First-principles data

| Formula | Symmetry | Case | Method | Remark | Result | lab value |
|---|---|---|---|---|---|---|
| β-cristobalite SiO2 | I-42d | +4.5% biaxial strain in (100), no Poisson relaxation | DD-RSH-CAM | - | calculated Eg (direct) 10.68 eV | unstrained SiO2 (P42/mnm): optical gap = 8.75 eV (single crystal, 290 K, optical absorption threshold) |
| Cs4Ca2Te3S | Cm | +1.5% shear deformation between [001] and [010] | HSE06 hybrid DFT | - | calculated Eg (direct) 3.256 eV | - |
| Cd3Zn3SeTe5 | P3m1 | - | r2SCANh | - | calculated Eg (direct) 1.277 eV | - |
| ScGaAl2N4 | Cmmm | biaxially strained by -1% in the (100) plane | B3PW91 | - | calculated Eg (direct) 3.881 eV | - |
| AgCaSbO4 | I-4 | - | LAK | - | calculated Eg (direct) 1.553 eV | - |
| ScN | R3m | - | PBE0+SOC | - | calculated Eg (direct) 4.612 eV | ScN (rock-salt, Fm-3m): smallest direct gap = 2.1 eV |
| Ga3Al2AsSb4 | Imm2 | - | HSE06 hybrid DFT | - | calculated Eg (direct) 0.997 eV | - |
| MgTiF6 | Fm-3m | - | MS0 | - | calculated Eg (direct) 5.235 eV | - |
| MgCu2SiSeTe3 | Cm | +2.25% biaxial strain in (001), no Poisson relaxation | r2SCAN+D4 | - | calculated Eg (direct) 0.932 eV | - |
| SnSi4O9 | C2 | - | DSH | - | calculated Eg (direct) 5.827 eV | - |
| α-WSnO4 | - | - | DD-r2SCANH | - | calculated Eg (direct) 2.748 eV | WSnO4 (β, cubic, P213): band gap = 2.6 eV |
| Zn4SSe3 | Cm | -1% biaxial strain in the (001) plane | GLLB-SC | - | calculated Eg (direct) 2.496 eV | - |
| CsSiSe3 | P-1 | - | DSH | - | calculated Eg (direct) 3.216 eV | - |
| Ga5P3As2 | Cm | at 1 GPa | DD-r2SCANH+SOC | - | calculated Eg (direct) 2.287 eV | GaP0.6As0.4 (alloy, F-43m): smallest direct gap = 2.16 eV (polycrystal, 1e+17 carriers per cm³, 300 K, electroreflectance) |
| ZnGa2GeN4 | I-42m | +4.5% biaxial strain in (001), no Poisson relaxation | r2SCAN meta-GGA | - | calculated Eg (direct) 1.418 eV | unstrained ZnGa2GeN4 (alloy, P63mc): band gap = 3.02 eV |
| In2Al4P3Sb3 | P3m1 | at the lattice parameters of In2Ga4P3Sb3 | HSE06 hybrid DFT | - | calculated Eg (direct) 1.077 eV | - |
| LiScPb2O6 | R3 | [11-20] axis strained uniaxially by -0.8% | HSE06 hybrid DFT | - | calculated Eg (direct) 2.275 eV | - |
| Cs2NaTlF6 | Fm-3m | - | GW (G₀W₀@PBE) | - | calculated Eg (direct) 6.585 eV | - |
| KBrCl2 | R-3m | +3% shear deformation between [1-100] and [0001] | r2SCAN meta-GGA | - | calculated Eg (direct) 2.915 eV | - |
| Mg3BN3 | P4/mmm | biaxially strained by +2% in the (001) plane | rMGGAC | - | calculated Eg (direct) 0.850 eV | - |
| ScInSe2 | P63/mmc | - | HSE06 hybrid DFT | - | calculated Eg (direct) 1.734 eV; harmonic mean of the directional hole effective masses 0.212 m_0; GH 26.44 GPa; polycrystalline Young's modulus (Hill) 66.13 GPa; C11 78.28 GPa; C12 24.34 GPa | - |
| Bi2Te3 | R-3c | - | DFT (PBEsol) | doubtful | calculated Eg (direct) 0.690 eV | Bi2Te3 (R-3m): smallest direct gap = 0.18 eV |
| Al3NPAs | Imm2 | [010] axis strained uniaxially by +0.5% | HSE06 hybrid DFT | - | calculated Eg (direct) 1.224 eV | - |
| AlPO4 | Cmcm | - | DFT-LDA | - | calculated Eg (direct) 5.438 eV | - |